First-principles data

Formula & Symmetry & Case & Method & Remark & Result & experiment \\
\hline
gamma-trisilicon tetranitride & Fd$\bar{3}$m & Mg replacing Si ($\mathrm{Mg_{Si}}$) (6-fold site), 16.7% Mg substitution & DD-PBE0 & - & calculated widest gap in the density of states around E$_{F}$ 2.324 eV; calculated energy gap between occupied and unoccupied states 0.000 eV; total magnetic moment per cell 1.971 μ_B; max. atomic spin moment m$_{s}$ 0.253 μ_B & undoped Si3N4 (cubic spinel, Fd-3m): band gap = 4.8 eV (powder, soft X-ray absorption and emission spectroscopy) \\
monoclinic CaIrO$_{4}$ & P2$_{1}$/c & Pt replacing Ir ($\mathrm{Pt_{Ir}}$), 1 out of 4 & DFT (PBEsol) & doubtful: the cells may be in different spin or electronic states, so their differences needn't come from the stated change & N(E) within ~0.4 eV of E$_{F}$ 0.645 states/eV per atom; spin polarization around the Fermi energy 0.78 %; total magnetic moment per cell 2.023 μ_B; max. atomic spin moment m$_{s}$ 0.379 μ_B & - \\
tetragonal cobalt digermanide(101) slab & I4/mcm & 7.5 Å thick & DFT (PBEsol) & - & work function 4.69 eV & - \\
rhombohedral MnSnIn$_{4}$S$_{8}$ & R3m & neutral vacancy on the In sublattice ($\mathrm{V_{In}}$) (6-fold site), 28-atom supercell, referenced to the pure elements & r2SCAN meta-GGA & not the ground state; doubtful & energy of formation 2.09 eV & - \\
rhombohedral Cs$_{5}$CuBi$_{2}$(10$\bar{1}$0) slab & R$\bar{3}$m & 9.3 Å thick & DFT (PBEsol) & - & surface energy per unit area 0.26 J/m2 & - \\
tetragonal IrPdZnSn(100) slab & I$\bar{4}$m2 & 8.3 Å thick & DFT (PBEsol) & - & surface energy per unit area 1.36 J/m2 & - \\
trigonal NiCuSn$_{2}$ & P$\bar{3}$m1 & Pb replacing Sn ($\mathrm{Pb_{Sn}}$), 1 out of 18 & r2SCAN meta-GGA & - & N(E) within ~0.4 eV of E$_{F}$ 0.395 states/eV per atom & - \\
RbK2Mn2F7 & I4/mmm, #139 & iron at the manganese position, substitution level 1/4 & HISS & not the ground state & calculated widest gap in the density of states around E$_{F}$ 4.895 eV; calculated energy gap between occupied and unoccupied states 4.895 eV; total magnetic moment per cell 19 μ_B; max. atomic spin moment m$_{s}$ 4.456 μ_B & - \\
tetragonal VNi$_{2}$Ga(110) slab & P4/mmm & 5.6 Å thick & PET-OMat-S (machine-learned potential) & - & surface energy per unit area 1.86 J/m2 & - \\
rhombohedral LaFAt$_{2}$ & R3m & two-dimensional crystal, 4 monolayers & HSE12s & - & calculated band gap E$_{g}$ 3.10 eV & - \\
orthorhombic Y$_{2}$SSe$_{2}$ & Cmcm & Cl replacing S ($\mathrm{Cl_{S}}$), 1 out of 6 & r2SCAN meta-GGA & - & unit cell dimension a 3.946 Å; cell length b 13.10 Å; lattice parameter c 9.547 Å; average of the 4 shortest interatomic distances from the doping site 2.827 Å; relative variation of the volume per atom -0.240 % & - \\
In3AsS2 & Immm & neutral As vacancy, 30-atom cell & HISS & - & N(E) within ~0.4 eV of E$_{F}$ 0.194 states/eV per atom & - \\
Hf4CuSi & P4/mcc & Zr substituting for Hf, 1 in 16 & PET-OMat-S (machine-learned potential) & - & ΔE$_{sub}$ -0.04 eV & - \\
tetragonal Cs$_{2}$PdCuCl$_{6}$ & I4/mmm & neutral interstitial Cs ($\mathrm{Cs_{i}}$), 30-atom supercell & r2SCAN meta-GGA & - & max. displacement of host atoms 0.656 Å & - \\
Co3IrPt4Si4 & I-42m & - & DFT (PBEsol) & - & cell volume per atom 13.0 A^3/atom & - \\
monoclinic ordered Sn$_{0.25}$Ge$_{0.75}$ & Cm & Bi replacing Ge ($\mathrm{Bi_{Ge}}$) (site 10 of 12), 1 out of 36 & DFT (PBEsol) & - & N(E) within ~0.4 eV of E$_{F}$ 0.143 states/eV per atom & - \\
monoclinic Cu$_{4}$Te$_{2}$S & P2$_{1}$/m & neutral N in an interstitial position ($\mathrm{N_{i}}$), 28-atom supercell & vdW-DF-cx & - & N(E) within ~0.4 eV of E$_{F}$ 0.484 states/eV per atom & - \\
Ba2CuH6 & I4/mmm & - & r2SCAN meta-GGA & - & N(E) within ~0.4 eV of E$_{F}$ 0.132 states/eV per atom & - \\
tetragonal cobalt monoboride(110) slab & I4$_{1}$/amd & 6.2 Å thick & r2SCAN+rVV10 & - & N(E) within ~0.2 eV of E$_{F}$ 0.620 states/eV per atom & - \\
Sr5MgZn2 & Fmmm & Zr substituting for Sr (9-fold site), 1 in 20 & DFT (PBEsol) & - & N(E) within ~0.4 eV of E$_{F}$ 1.101 states/eV per atom & - \\
monoclinic ZrSnS$_{2}$Te$_{2}$ & Cm & neutral Sn on the Te site ($\mathrm{Sn_{Te}}$) (site 1 of 3), 24-atom supercell & revPBE0 & - & calculated widest gap in the density of states around E$_{F}$ 1.398 eV; calculated energy gap between occupied and unoccupied states 1.398 eV & - \\
CoNi4 & R-3m & - & r2SCAN meta-GGA & - & N(E) within ~0.4 eV of E$_{F}$ 1.091 states/eV per atom; spin polarization around the Fermi energy -74.68 %; max. atomic spin moment m$_{s}$ 1.893 μ_B & - \\
monoclinic SrMg$_{3}$Cu & P2$_{1}$/m & - & r2SCAN+rVV10 & - & ΔH$_{f}$ -0.02 eV/atom & - \\
tetragonal BeZnGe$_{2}$As$_{4}$ & I$\bar{4}$ & - & rMGGAC & - & calculated widest gap in the density of states around E$_{F}$ 1.497 eV; calculated energy gap between occupied and unoccupied states 1.497 eV & - \\
cubic LiZrPdIn & F$\bar{4}$3m & neutral Zr on the Pd site ($\mathrm{Zr_{Pd}}$), 32-atom supercell & PBEsol+DMFT & - & long-time d-shell moment in the paramagnet (maximum over sites) 0.000 μ_B; instantaneous d-shell moment (maximum over sites) 0.794 μ_B & - \\
cubic NbNi$_{2}$ & Fd$\bar{3}$m & Al replacing Ni ($\mathrm{Al_{Ni}}$), 1 out of 16 & r2SCAN meta-GGA & - & N(E) within ~0.4 eV of E$_{F}$ 1.302 states/eV per atom & - \\
monoclinic CsVS$_{2}$(001) slab & C2/c & 10.3 Å thick & MS1 & doubtful: it includes the strain energy of another functional's geometry & surface energy per unit area 0.52 J/m2 & - \\
CsAgZrF6 & P312 & - & r2SCAN+rVV10 & - & calculated widest gap in the density of states around E$_{F}$ 3.772 eV; calculated energy gap between occupied and unoccupied states 3.772 eV & - \\
chalcopyrite MgSnSb$_{2}$ & - & In replacing Mg ($\mathrm{In_{Mg}}$), 1 out of 10 & HSE06 hybrid DFT & doubtful & ΔE$_{sub}$ 0.83 eV & - \\
hexagonal Hf$_{4}$GePN$_{2}$ & P$\bar{6}$m2 & - & DFT (PBEsol) & - & cell volume per atom 14.6 A^3/atom & - \\
hexagonal YFe$_{6}$Si$_{6}$ & P6/mmm & Sn replacing Si ($\mathrm{Sn_{Si}}$) (site 2 of 3), 1 out of 18 & r2SCAN meta-GGA & - & ΔE$_{sub}$ 1.20 eV & - \\
AlB2-type yttrium diboride & - & - & HSEsol & - & N(E) within ~0.4 eV of E$_{F}$ 0.239 states/eV per atom & - \\